r²SCAN+rVV10 run on BiGaO3 (001) surface (P2_1/c, monoclinic), 15.1 Å thick layer finished: valence band maximum below the vacuum level = 5.95 eV
DFT-HSE06 run on Ag2GaAl4 (11-20) surface (R-3m, rhombohedral), 7.5 Å thick layer finished: calculated VBM–CBM gap = 0.00 eV
r²SCAN+rVV10+SOC run on TiPd2In (Fm-3m), (110) surface, 4.5 Å film finished: D(E) averaged from about 0.2 eV below to about 0.2 eV above EF = 0.982 states/eV per atom
DFT-PBEsol run on TaNbN2 (P321, trigonal), C dopant on a N site (CN) (next to 2 Nb and 3 Ta), substitution level 1/18 finished: energy of substitution = 1.63 eV
DFT-HSE06 run on Zn2SnGeO6 (R3, rhombohedral) finished: reciprocal of the direction-averaged inverse hole effective mass = 3.306 m₀, mixing enthalpy with respect to R3c ZnSnO3 and R3c ZnGeO3 = 3.890 meV/atom
BEEF-vdW run on ZrTi3Au4 (P4mm, tetragonal), neutral missing Zr atom (VZr), relative to the pure elements, supercell of 32 atoms (remark: doubtful: it includes the strain energy of another functional's geometry) finished: energy of formation = 2.34 eV
DFT-PBEsol run on Mo4GaSe8 (I-4m2, tetragonal) (remark: doubtful: the smearing may have much effect on the result) finished: largest atomic spin magnetic moment = 0.153 μB
HSE03 run on Al7PAs6 (R3m, rhombohedral), neutral missing As atom (VAs) (site 4 of 6), 42 atoms per supercell (remark: doubtful) finished: calculated max. energy gap near EF = 0.885 eV
DFT-HSE06 run on InGa3AlP5 (Imm2), As substituting for P (site 3 of 5), 20% As finished: calculated max. energy gap near EF = 1.861 eV, calculated gap between the highest occupied and lowest unoccupied levels = 1.861 eV
DFT-HSE06 run on Co5Si (P4/mmm), (101) surface, 7.4 Å film finished: D(E) averaged from about 0.2 eV below to about 0.2 eV above EF = 0.247 states/eV per atom, spin polarization P close to the Fermi level = 7.02 %, largest atomic spin magnetic moment = 2.162 μB
DFT-PBEsol run on MoCo3SiGe3 (P1, triclinic) finished: mean atomic volume = 12.7 Å3/atom
GW (G0W0@r²SCAN) run on NiCl2 (P6_3mc, hexagonal) finished: calculated VBM–CBM gap = 4.75 eV [expt.: NiCl2 (R-3m): band gap 4.7 eV (single crystal, 100 K, photoconductivity)]